DFT results

| Compound | Symmetry | System | experimental value | Method | Remark | Result |
|---|---|---|---|---|---|---|
| jacutingaite (Pt2HgSe3) | - | Au_Pt (6-fold site), doped with 8.33% gold | - | DFT (r2SCAN) | - | cell parameter a 7.474 Å; c-axis lattice parameter 5.364 Å; average distance from the impurity site to the 6 nearest atoms 2.688 Å; relative variation of the volume per atom 0.475 % |
| Pb1 Se4 Sn3 | Pm-3m | - | - | vdW-DF2 | - | heat of formation -0.59 eV per atom |
| ordered Cs0.25Rb0.75H | Pm-3m | Na_Cs, 1 of 4 replaced | - | DFT (LDA) | - | calculated maximum bandgap in the neighbourhood of the Fermi energy 2.223 eV; calculated E_gap (HOMO-LUMO) 2.223 eV |
| Br1 Cl5 Cs1 Pd1 Rb1 | Imm2 | - | - | DFT (r2SCAN) | doubtful | hole effective mass mh* harmonically averaged over directions 1.472 m0 |
| Mo1 Si2 Ti1 | - | thin film exposing the (100) face, about 8 Å thick, orientation given in the ordered crystal's axes, with zirconium in place of the outermost titanium | - | rev-vdW-DF2 | - | DOS within ~0.2 eV of EF 0.624 states/eV per atom |
| Mg1 S2 Se1 Zn2 | P3m1 | - | - | DFT-PBE | - | elastic stiffness c13 35.86 GPa; elastic stiffness c33 114.1 GPa; elastic stiffness c44 20.39 GPa |
| beta-Bi2Ti4O11 | - | Pb_Bi, 1 of 4 replaced | - | DFT-PBE | - | cell parameter a 14.90 Å; cell length b 3.792 Å; c-axis lattice parameter 10.31 Å; average distance from the impurity site to the 5 nearest atoms 2.453 Å; relative variation of the volume per atom 0.400 % |
| ordered Si0.5Sn0.5 | Pmm2 | (100) facet, d_slab = 6.4 Å, hydrogen termination | - | DFT (r2SCAN) | - | ionisation energy 4.86 eV |
| As1 Br1 Zr1 | P3m1 | - | - | PET-OMAD-S+D3(BJ) (machine-learned potential) | - | elastic stiffness c44 16.13 GPa; Poisson's ratio (Voigt–Reuss–Hill average) 0.219 |
| monoclinic AlNbO4 | C2/m | (100) surface, 11.6 Å film | - | DFT (r2SCAN) | doubtful: it includes the strain energy of another functional's geometry | surface energy per unit area 1.58 J m⁻² |
| D019 MoCo3 | P63/mmc | - | volume = 11.69 Å³/atom (diffraction) | DFT-PBE | - | cell volume per atom 11.5 Å³/atom |
| In1 Na3 | I4/mmm | (100) facet, 9.7 Å thick layer | - | DFT-PBEsol | doubtful | DOS within ~0.2 eV of EF 0.570 states/eV per atom |
| Au2 Ba1 O4 Pb1 | C2/m | (010) facet, 5.7 Å thick layer | - | revPBE | - | DOS within ~0.2 eV of EF 0.612 states/eV per atom |
| TiAl2 | Cmmm | (100) surface, 7.8 Å film | - | DFT-PBE | - | DOS within ~0.2 eV of EF 0.742 states/eV per atom |
| S1 Se1 Sn1 | P3m1 | atomically thin sheet, 2-layer slab | - | rev-vdW-DF2 | - | CBM depth below vacuum 5.36 eV |
| CsMgCl3 | - | (11-20) film, about 7 Å thick (on the ordered crystal's own axes) | - | PBE0@PBE | - | CBM depth below vacuum 1.45 eV |
| ordered Si0.5Ge0.5 | Cm | - | Si0.5Ge0.5 (alloy, amorphous): optical gap = 1.43 eV (film, hydrogenated a-Si,Ge:H, about 50 at.% Ge, magnetron sputtered, Tauc plot) | HSEsol | - | calculated VBM–CBM gap 1.06 eV |
| rock-salt TlI | - | - | TlI (Pm-3m): volume = 36.99 Å³/atom (diffraction) | PET-OMat-S (machine-learned potential) | - | cell volume per atom 45.1 Å³/atom |
| Al3 Rh1 | Pm-3m | (111) facet, 11.1 Å thick layer | - | DFT-PBE | - | workfunction 4.38 eV |
| PrAg2Si2 | I4/mmm | - | - | DFT-PBE | - | net magnetization 0.45 Bohr magnetons per atom |
| antifluorite K2Se | Fm-3m | (111) facet, 8.6 Å thick layer | - | DFT-PBE | - | ionisation energy 3.36 eV |
| Hf1 Re1 S2 Se2 | P-6m2 | S_Se⁰, 24-atom supercell | - | PBE+D3(BJ) | - | DOS within ~0.4 eV of EF 0.410 states/eV per atom |
| Ge1 O4 Zr1 | Cmmm | (010) facet, 6.7 Å thick layer | - | DFT-PBE | - | CBM depth below vacuum 5.80 eV |
| Bi4 Br3 I1 Se4 | Pm | - | - | PET-OMAD-S (machine-learned potential) | - | θD from the mean sound velocity 99.72 K |